With DFT (r2SCAN), we obtain for Co substituting for Al (site 2 of 2) in Sc3In3Al2N8 in P3m1 (1 in 4) a lattice constant a of 6.875 Å, a lattice constant c of 5.370 Å, a mean distance from the doped site to its 4 nearest neighbours of 1.956 Å and a change in volume per atom of 0.364 %.

With hybrid DFT (HSE06), we obtain for the Mg-Y-Pd compound Mg₂YPd₅ in I4/mmm, tetragonal a density of states within about 0.4 eV of the Fermi level of 0.265 states/eV per atom.

Calculations on the (110) surface plane of half-Heusler HfRuSb (film thickness 4.4 Å) with DFT (r2SCAN) yield a surface energy of 1.54 J/m².

Calculations on the (110) surface plane of CGeSi₂ in Fmm2, orthorhombic (film thickness 9.7 Å) with DFT (r2SCAN) yield a surface energy of 1.20 J/m².

With DFT (PBEsol), we obtain for a neutral Al antisite on the Li site in rubidium lithium aluminum hydride Rb₂LiAlH₆ in P3̄m1, trigonal (60 atoms per supercell, pure elements as reference) a formation energy of 2.88 eV.

With PET-OMat-S (machine-learned potential), we obtain for a substitutional Sb impurity at the S site in CdHg₃STe₃ in Amm2, orthorhombic (site fraction 1/4) a substitution energy of 0.87 eV.

With SevenNet-l3i5 (machine-learned potential), we obtain for a neutral Si-site vacancy (5-fold site) in lanthanum iridium copper silicide La₂Ir₄CuSi₃ in P4̄m2, tetragonal (30 atoms per supercell, pure elements as reference) a formation energy of 3.22 eV.

Calculations on MnReFe4Al6 in C2/m with DFT (PBEsol) (remark: doubtful: the cell and its end members may not have kept one structure) yield an energy of mixing from MnFe2Al3 and ReFe2Al3 in the Cmmm structure of 6.634 meV/atom.

With DFT (r2SCAN), we obtain for AsCdCs₂H in P2₁/m, monoclinic a formation energy of -0.43 eV per atom.

Calculations on a (110)-oriented slab of Sc-Au-Al compound Sc₃AuAl₂ (approx. thickness 10 Å, Zn instead of the outermost Al) with hybrid DFT (HSE06) (remark: doubtful: this k-mesh is coarse for a metal) yield a work function of 3.73 eV.

With DFT (PBEsol), we obtain for the (112̄0) surface plane of As₃Ga₃InP in R3m, rhombohedral (film thickness 4.0 Å) an ionization energy of 5.30 eV.

Calculations on the tin bismuth tantalum oxide Sn₂BiTaO₆ in R3, rhombohedral with evGW0@r²SCAN yield a computed widest gap near the Fermi level of 3.496 eV and a computed gap between filled and empty levels of 3.496 eV.

Calculations on the hafnium titanium nitride Hf₃TiN₄ in C2/m, monoclinic with DFT (r2SCAN) yield a lattice constant a of 10.01 Å, a lattice constant b of 4.467 Å and a lattice constant c of 8.939 Å.

Calculations on TiTaNi2Al2Si2 in Pmm2 with optB86b-vdW (remark: doubtful: the cell and its end members may not have kept one structure) yield an energy of mixing from TiTaNi2Al4 and TiTaNi2Si4 in the Pmm2 structure of 24.06 meV/atom.

Calculations on the (010) surface plane of Ta-Nb-Mo compound TaNb₂Mo₃ in Amm2, orthorhombic (film thickness 9.6 Å) with DFT (PBEsol) yield a density of states within about 0.2 eV of the Fermi level of 1.092 states/eV per atom.

Calculations on the Ru-Ir-Ni compound Ru₅Ir₂Ni₃ in P3m1, trigonal with MACE-MPA-0 (machine-learned potential) yield a shear modulus (Hill average) of 152.6 GPa, a Young's modulus (Hill average) of 389.0 GPa, an elastic constant C11 of 564.5 GPa, an elastic constant C12 of 205.4 GPa, an elastic constant C13 of 162.9 GPa and an elastic constant C33 of 433.4 GPa.

Calculations on a substitutional S impurity at the C site in B₂CLu in Pbam, orthorhombic (site fraction 1/8) with r²SCAN+SOC (remark: doubtful: it includes the strain energy of another functional's geometry) yield a substitution energy of 2.00 eV.

Calculations on wurtzite aluminum arsenide with hybrid DFT (HSE06) yield a computed widest gap near the Fermi level of 2.447 eV and a computed gap between filled and empty levels of 2.447 eV. Experimentally, AlAs (zinc blende, F-43m) has a band gap of 2.1 eV (photoresponse of surface barrier contact).

With DFT (r2SCAN), we obtain for neutral interstitial O in BaCuNiO₅Y in P4mm, tetragonal (supercell of 36 atoms) a density of states within about 0.4 eV of the Fermi level of 0.285 states/eV per atom.

Calculations on a neutral N-site vacancy (next to 2 Ti and 4 Zr) in zirconium titanium nitride Zr₂TiN₂ in C2/m, monoclinic (30 atoms per supercell, pure elements as reference) with DFT (PBEsol) yield a formation energy of 4.31 eV.

Calculations on a 2D sheet of GdIS in Pmmn, orthorhombic (2L) with rVV10+SOC yield an electron affinity of 5.20 eV.

With r²SCAN+D3(BJ), we obtain for a sheet of 1T-TaS2 in P-3m1 (3 layers) a work function of 5.11 eV. Experiment gives TaS2 (P-3m1) a work function of 5.2 eV.

Calculations on the (010) surface of Ag2H2F5 in Immm (7.2 Å film) with DFT (r2SCAN) yield a distance between the film's outermost nuclei of 5.435 Å and a shortest distance between two atoms of 0.971 Å.

Calculations on a neutral O interstitial in LaPdAl11 in P-1 (26-atom cell) with r²SCAN+rVV10 yield a density of states within about 0.4 eV of the Fermi level of 0.359 states/eV per atom.